DFT (PBEsol) gives Pt2GeSi (P21/m) a unit-cell edge length a of 5.656 Å, a unit-cell edge length b of 3.643 Å, a unit-cell parameter c of 6.041 Å and a β (conventional cell) of 90.28 deg. DFT (PBE) gives zinc-blende AlAs (F-43m, cubic) a unit-cell edge length a of 5.732 Å. As measured, it has a = 5.662 Å (cubic). DFT (r2SCAN) predicts that La substituting for Ca in 6R-CaSi2 (R-3m) (1 in 8) has a unit-cell edge length a of 3.890 Å, a unit-cell parameter c of 30.14 Å, an average nearest-neighbor distance at the 7-coordinate dopant site of 3.111 Å and a per-atom volume change ΔV/V$_0$ of 0.536 %. DFT (PBE) predicts that Fe$_2$CoNi intermetallic (Pmmm, orthorhombic) has a unit-cell edge length a of 2.538 Å, a unit-cell edge length b of 3.490 Å, a unit-cell parameter c of 5.121 Å, a mass density of 8.394 g/cm³, a nearest-neighbor distance averaged over all atoms of 2.507 Å and a shortest interatomic distance of 2.506 Å. DFT (PBE) gives the magnesium cadmium zinc oxide Mg$_3$CdZn$_2$O$_6$ (P3m1, trigonal) a unit-cell edge length a of 3.343 Å and a unit-cell parameter c of 16.11 Å. DFT (r2SCAN) predicts that the point defect C$_{N}$ in calcium nitride Ca$_2$N (R-3m, rhombohedral) (with 14.3% carbon) has a unit-cell edge length a of 3.642 Å, a unit-cell parameter c of 19.48 Å, an average nearest-neighbor distance at the 6-coordinate dopant site of 2.483 Å and a per-atom volume change ΔV/V$_0$ of 3.103 %. PBE+D3(BJ) gives the point defect Al$_{Pt}$ (site 1 of 2) in titanium platinum selenide Ti$_2$Pt$_3$Se$_{10}$ (P-3m1, trigonal) (with 11.1% aluminum) a unit-cell edge length a of 3.658 Å, a unit-cell parameter c of 26.66 Å, an average nearest-neighbor distance at the 6-coordinate dopant site of 2.525 Å and a per-atom volume change ΔV/V$_0$ of 0.185 %. DFT (PBE) gives 4H-Ag (P63/mmc) a unit-cell edge length a of 2.922 Å, a unit-cell parameter c of 9.675 Å, a mass density of 10.02 g/cm³, a nearest-neighbor distance averaged over all atoms of 2.922 Å and a shortest interatomic distance of 2.922 Å. Experimentally, it has a = 2.886, c = 10 Å (diffraction). Experimentally, Ag (Fm-3m) has a density of 10.49 g/cm³ (at STP).